| compound | space group | system | experimental value | functional | remark | result |
|---|---|---|---|---|---|---|
| Si-III | - | - | Si (Fd-3m): highest zone-centre phonon 520 cm⁻¹ (Raman scattering) | PBEsol | without LO-TO splitting | highest optical phonon frequency at Γ 456 cm-1 |
| MgZnO2 | P4/mmm | at 10 GPa | MgZnO2 (alloy, P63mc): band gap 4.5 eV (film) | WC | - | calculated electronic band gap 1.92 eV |
| CdAs2 | No. 98 | -3% equibiaxial strain in (110) | - | HSE06 | - | average volume per atom 24.4 Å³/atom |
| CdRuMg2 | No. 44 | - | - | r2SCAN | - | resistivity ρ at 300 K 19.2 micro-ohm cm |